DFT results

GeSiN2O (001) surface (P21), 4.8 Å thick film by GGA-PBEsol → mean distance to the nearest neighbour 1.705 Å, distance between the film's outermost nuclei 2.904 Å, shortest distance between two atoms 1.682 Å
MoGeSi (I4mm), neutral O interstitial, 27-atom cell by GGA-PBEsol → density of states within about 0.4 eV of the Fermi level 0.179 states/eV per atom
CoNiAlAs (010) surface (Pmc21), 11.4 Å thick film by LDA → work function 4.8 eV
TiMoTe4 (C2/m), nanosheet, 1-layer by LDA → work function 5.3 eV
Mg2SO (110) surface (P4/mmm), 19.4 Å thick film by PBE+D3(BJ) → ionization energy 5.6 eV
AlIn3O6 (R3) by GGA-PBE (remark: doubtful) → hole mass (harmonic mean over directions) 2.916 m_e
NbCrN (P4/nmm), (100) surface, 7.6 Å film by GGA-PBE (remark: doubtful) → mean distance to the nearest neighbour 2.019 Å, distance between the film's outermost nuclei 6.250 Å, shortest distance between two atoms 1.914 Å
Al5P4As (I-4), neutral aluminum-on-arsenic antisite defect (AlAs), 40-site supercell by GGA-PBE → mean outward shift of the defect site's first shell of neighbours 0.105 Å, largest shift of a host atom 0.168 Å
NaCrSe2 (R-3m), (11-20) surface, 5.7 Å film by GGA-PBE → work function 4.1 eV
CoNiSi4 (100) surface (C2/m), 12.3 Å thick film by WC → density of states within about 0.2 eV of the Fermi level 0.262 states/eV per atom
GeS (11-20) surface (R3m), 7.5 Å thick film by GGA-PBEsol → ionization energy 4.9 eV; vs observed: GeS (orthorhombic (GeS-type, Pnma)): ionisation energy 5.7 eV (photoemission)
BaHfN2 (R3m), (11-20) surface, 9.1 Å film by GGA-PBEsol → surface energy 0.8 J/m2
YNaOS (11-20) surface (P3m1), 4.2 Å thick film by GGA-PBEsol → ionization energy 4.9 eV
GeSiO4 (C2) by GGA-PBE (remark: doubtful) → hole mass (harmonic mean over directions) 4.988 m_e
SnGe (11-20) surface (R-3m), 4.4 Å layer with hydrogen surface passivation by PET-OMAD-S (machine-learned potential) → surface energy relative to the bulk and H2 molecules 0.312 J/m²
rutile-type MgF2 (001) surface, 6.2 Å thick film by LDA → surface energy 1.3 J/m2
CdI2-type FeI2, neutral iodine vacancy (VI), 24-atom supercell, I-rich conditions by rev-vdW-DF2 → defect formation energy 1.3 eV
CaAl2Ge2 (10-11) surface (P-3m1), 6.5 Å thick film by GGA-PBEsol (remark: doubtful: the gap is so narrow that the bands may be crossed or inverted) → calculated smallest direct gap 0.150 eV
WSSe (P3m1), neutral sulfur vacancy (VS) (site 4 of 4), 36-atom simulation cell, with respect to the elemental phases by r2SCAN+rVV10 (remark: doubtful: it includes the strain energy of another functional's geometry) → defect formation energy 3.6 eV
Al2CTe (11-20) surface (R3m), 10.8 Å thick film by GGA-PBE → electron affinity 4.0 eV
AlSb (110) surface, 13.1 Å thick film by GGA-PBEsol → ionization energy 4.9 eV; vs observed: ionisation energy 5.22 eV (single crystal, (110) face, 2e+17 carriers per cm³, 300 K, p-type, photoemission threshold)
Y2Sc4InN7 (I4mm), Sn substituting for Sc (site 2 of 4), 12.5% Sn by GGA-PBEsol → lattice constant a 3.282 Å, lattice constant c 32.52 Å, mean distance from the doped site to its 6 nearest neighbours 2.350 Å, change in volume per atom 1.091 %
Mg3Cd, (10-11)-oriented film, thickness ≈ 7 Å by GGA-PBEsol → work function 3.8 eV
Sn2GeSi (11-20) surface (R3m), 8.7 Å layer with hydrogen surface passivation by GGA-PBE → distance between the film's outermost nuclei other than H 6.494 Å, shortest distance between two atoms other than H 2.407 Å